Simulation summary

r²SCAN predicts that CrSi15N32 (R-3) has a bulk modulus K of 344 GPa. r²SCAN predicts that NbH (Cmme) has a bulk modulus K of 187 GPa. r²SCAN gives Mg2TiRh3 (Cmmm) a bulk modulus K of 152 GPa. r2SCAN+rVV10 gives BiScTe3 (Pnma) a bulk modulus K of 31 GPa. r2SCAN+rVV10 gives PtTe5 (P2/m) a bulk modulus K of 41 GPa. r²SCAN predicts that Ca2PdGe3 (P6/mmm) has a bulk modulus K of 66 GPa. r²SCAN gives chalcopyrite MgSiN2 a bulk modulus K of 188 GPa. As measured, MgSiN2 (Pna21) has a bulk modulus of 184 GPa (powder). PBEsol predicts that Zr4CN (Imma) has a bulk modulus K of 139 GPa. r2SCAN+rVV10 predicts that Cu2CdGeSe3S (Cm) has a bulk modulus K of 70 GPa. r2SCAN+rVV10 predicts that BaPt2SnBi (P2_1/m) has a bulk modulus K of 90 GPa. r²SCAN gives cubic Laves phase YNi2 a bulk modulus K of 129 GPa. r2SCAN+rVV10 predicts that GaSnTe (R-3m) has a bulk modulus K of 29 GPa. r²SCAN gives Co10AlB3 (Fm-3m) a bulk modulus K of 223 GPa. r²SCAN predicts that Cu2HfSn (Fm-3m) has a bulk modulus K of 132 GPa. r²SCAN predicts that VFeAs2 (Pbcn) has a bulk modulus K of 96 GPa. r2SCAN+rVV10 gives sulvanite Cu3NbTe4 a bulk modulus K of 61 GPa.